DFT results

MgCuSn (F-43m); DFT-LDA; volume per atom 19 Å^3/atom [expt.: volume 20.09 Å³/atom (diffraction)]
TiW7 (Im-3m); GGA-PBE (remark: doubtful); density of states N(E) averaged over approximately E_F ± 0.2 eV 0.400 states/eV per atom
trigonal Hf2N2S (P-3m1), at 6 GPa; GGA-PBEsol; volume strain ε_V -3.067 %
berndtite (tin disulfide) (P-3m1), -0.75% uniaxial strain along [1-100]; PBE+D3(BJ); computed minimum direct band gap 1.750 eV [expt.: unstrained SnS2 (CdI2 type, P-3m1): smallest direct gap 2.88 eV (single crystal, forbidden direct transitions, optical absorption)]
tetragonal MoVN (I41md); optB88-vdW; density of states N(E) averaged over approximately E_F ± 0.2 eV 0.490 states/eV per atom
NbWCN (P3m1); revPBE; ΔH_f -0.3 eV/atom
Sc3AlN4 (Pm-3m); GGA-PBEsol; bulk modulus B_0 218 GPa
trigonal TiHf2N3 (P-3m1); GGA-PBEsol; density of states N(E) averaged over approximately E_F ± 0.2 eV 0.331 states/eV per atom; direction-averaged ω_p 7.294 eV; ω_p (basal plane) 7.314 eV; free-carrier plasma energy in the c direction 7.255 eV; directionally averaged resistivity–mean free path product 7.760 10⁻¹⁶ Ω m²; in-plane ρλ product 7.417 10⁻¹⁶ Ω m²